First-principles data

* trigonal AsHMgSr [P3m1, No. 156]: LDA (remark: doubtful: it relaxed to a cell whose proportions differ from the given one's by over 8%) mean electron effective mass 0.32 electron masses
* orthorhombic intermetallic CuAl [Pmma, No. 51]: PBEsol volume 13.0 Å³ per atom [experimental value: CuAl (C2/m): volume 14.03 Å³/atom (diffraction)]
* AsSeBr [R3m]: PBEsol+D3(BJ) mean electron effective mass 0.34 electron masses
* tetragonal rubidium sodium gold oxide Rb2NaAuO [P4/mmm, No. 123]: MACE-MPA-0 (machine-learned potential) volume 29.4 Å³ per atom
* VPbO2 [R-3m], -1% uniaxial strain along [11-20]: BEEF-vdW volume 15.1 Å³ per atom
* 15R-silicon carbide, +1.6% uniaxial strain along [11-20]: HSE06 mean transverse strain -0.235 %
* cubic intermetallic CaCd2La [Fm-3m, No. 225]: HSE06 density of states within about 0.2 eV of the Fermi level 0.516 states/eV per atom, mean Fermi velocity 6.296 10⁵ m/s
* orthorhombic BiIn2S6Sb [Pmn21, No. 31], +1.5% biaxial strain in the (100) plane: GW (G₀W₀@HSE06) calculated smallest direct gap 2.794 eV